First-principles data

When rhombohedral Cs₃In₃P₂ (space group R3̄m, No. 166) (keeping the Cs₃Ag₃P₂ lattice) is calculated with DFT (PBEsol), the DOS within ~0.2 eV of EF is 0.831 states/eV per atom.

We ran r2SCAN meta-GGA on HfS (space group P63/mmc) and found that its bulk elastic modulus is 158 GPa.

When triclinic C₉H₈BrNO (space group P1̄, No. 2) is calculated with HSE06+D3(BJ), the calculated lowest direct band-gap energy E_dir is 4.124 eV.

Experiment gives S (orthorhombic, Fddd) a band gap of 2.6 eV. When cyclododecasulfur (S) is calculated with B3LYP, the calculated energy band gap is 3.54 eV.

We ran r2SCAN meta-GGA on Ti3Ru2Fe (space group P4/mmm) (at 12 GPa) and found that its average volume per atom is 13.3 Å³/atom.

As measured, GeTe (Fm-3m) at ambient pressure has a volume of 27.27 Å³/atom (diffraction). When cubic GeTe (under 4 GPa) is calculated with PET-OMat-S (machine-learned potential), the average volume per atom is 25.1 Å³/atom.

When hexagonal AlC₂V₄Zn (space group P6̄m2, No. 187) ([11̄00] axis strained by +3%, remaining dimensions unchanged) is calculated with CHGNet 0.3.0 (machine-learned potential), the strain energy per atom is 5.927 meV atom⁻¹ and the uniaxial stress (tension positive) is 5.093 GPa.

We ran r2SCAN meta-GGA on hexagonal PdS₂Ti (space group P6̄m2, No. 187) and found that its DOS within ~0.2 eV of EF is 0.874 states/eV per atom, its Fermi-surface average of vF is 2.273 10⁵ m/s, its VRH shear modulus G is 33.84 GPa, its Young's modulus E in the Hill approximation is 90.93 GPa, its elastic modulus C11 is 122.0 GPa and its elastic modulus C12 is 50.92 GPa.

We ran HSE06 hybrid DFT on rhombohedral As₆O₁₂W (space group R3̄, No. 148) and found that its calculated energy band gap is 3.81 eV.

We ran HSE06 hybrid DFT on trigonal BIn₃N₈Y₄ (space group P3m1, No. 156) (under 5 GPa) (remark: doubtful) and found that its directionally averaged hole effective mass (harmonic mean) is 0.488 m_e.

In the lab, unstrained MgY (Pm-3m) shows a C44 of 39 GPa. When cubic MgY (space group Pm3̄m, No. 221) (keeping the MgLa lattice) is calculated with HSE06 hybrid DFT, the elastic modulus C44 is 35.27 GPa, the polycrystalline longitudinal sound velocity is 4.311 km s⁻¹, the transverse sound velocity vt of the polycrystalline aggregate is 2.690 km s⁻¹ and the Debye temperature derived from elastic moduli is 278.6 K.

We ran DFT-LDA on tetragonal CuIn₃Mn₂ (space group P4/mmm, No. 123) and found that its DOS within ~0.2 eV of EF is 0.625 states/eV per atom, its DOS spin polarization near EF is -26.85 % and its highest spin moment of any atom is 3.238 μ_B.

When tetragonal H₄PdSr₂ (space group I4/mmm, No. 139) is calculated with SevenNet-l3i5+D3(BJ) (machine-learned potential), the elastic modulus C44 is 18.17 GPa, the Voigt-Reuss-Hill Poisson ratio ν_VRH is 0.270, the polycrystalline longitudinal sound velocity is 3.542 km s⁻¹, the transverse sound velocity vt of the polycrystalline aggregate is 1.988 km s⁻¹ and the Debye temperature derived from elastic moduli is 271.3 K.

We ran rVV10 on C4Br4S3 (space group P-1) (-1.5% biaxial strain in the (010) plane) and found that its strain energy per atom is 0.762 meV atom⁻¹ and its ⟨σ∥⟩ (tension positive) is -0.386 GPa.

In experiments on AsCa (P-62m), the volume is 26.39 Å³/atom (diffraction). We ran PET-MAD-S 1.6 (machine-learned potential) on cubic AsCa (space group Fm3̄m, No. 225) and found that its average volume per atom is 27.0 Å³/atom.

We ran r2SCAN meta-GGA on tetragonal AlCa₅Mg₄ (space group P4/mmm, No. 123) and found that its calculated energy band gap is 0.00 eV.